Computed values

| compound | space group | case | method | remark | result | experimental value |
|---|---|---|---|---|---|---|
| AlB$_4$P$_3$As$_2$ | No. 160 | at 6 GPa | r2SCAN | - | lattice constant a 3.344 Å; cell parameter along the c axis 41.90 Å; theoretical density 3.842 g/cm^3; average distance from each atom to its closest neighbor 1.997 Å | - |
| costibite (CoSbS) | - | - | HSE12s | doubtful | calculated bandgap energy 0.9 eV | CoSbS (Pbca): band gap 0.69 eV (thermal gap from high-temperature resistivity, Arrhenius fit of resistivity) |
| In4SnS3 | I4/mmm | - | PBEsol | - | incompressibility 63 GPa | - |
| AlScY<sub>2</sub>S<sub>6</sub> | #146 | - | optB88-vdW | - | electron effective mass 1.21 m₀ | - |
| Gd2Si2O7 | C2/m | +0.75% biaxial strain in the (100) plane | HSE06 | - | mean atomic volume 14 Å3/atom | unstrained Gd2Si2O7 (P-1): volume 12.29 Å³/atom (diffraction) |
| Hf$_4$V$_2$CN | No. 164 | - | PBEsol | - | E$_f$ -0.5 eV/atom | - |
| CsZnBiF6 | P312 | -1.5% biaxial strain in the (10-10) plane, other dimensions held | HSE06 | - | calculated bandgap energy 5.9 eV | - |
| LaTaO$_4$ | No. 36 | - | r2SCAN | - | mean atomic volume 14 Å3/atom | volume 13.61 Å³/atom (diffraction) |
| KScO$_2$ | No. 194 | - | PBEsol | - | mean atomic volume 13 Å3/atom | - |
| TiRhAl2 | P4/mmm | - | PET-OMAD-S (machine-learned potential) | without LO-TO splitting | highest-frequency Γ mode without LO–TO splitting 335 cm^-1 | - |
| Ru2Al3 | P-3m1 | - | HSE06 | - | average DOS within approximately ±0.2 eV of the Fermi level 0.233 states/eV per atom | - |
| Al$_2$Se$_2$Te | No. 109 | - | rSCAN | - | calculated min. direct gap 3.020 eV | - |
| K3Na6As2P | Immm | - | PBEsol | - | E$_f$ -0.3 eV/atom | - |
| ZrPd | No. 63 | - | r2SCAN | - | average DOS within approximately ±0.2 eV of the Fermi level 0.563 states/eV per atom; mean magnitude of the group velocity on the Fermi surface 3.606 10⁵ m/s; Hill-averaged shear modulus G$_H$ 36.89 GPa; E$_{Hill}$ 102.2 GPa; Poisson's ratio (Hill) 0.385; polycrystalline longitudinal sound velocity 4.780 km s⁻¹ | - |
| CsKMgSe2 | I-4m2 | - | LDA | - | mean atomic volume 32 Å3/atom | - |
| HfCoP | No. 187 | - | PBEsol | - | average DOS within approximately ±0.2 eV of the Fermi level 0.569 states/eV per atom; mean magnitude of the group velocity on the Fermi surface 3.849 10⁵ m/s; Hill-averaged shear modulus G$_H$ 87.24 GPa; E$_{Hill}$ 228.7 GPa; elastic constant C$_{11}$ 361.2 GPa; elastic constant C$_{12}$ 198.2 GPa | - |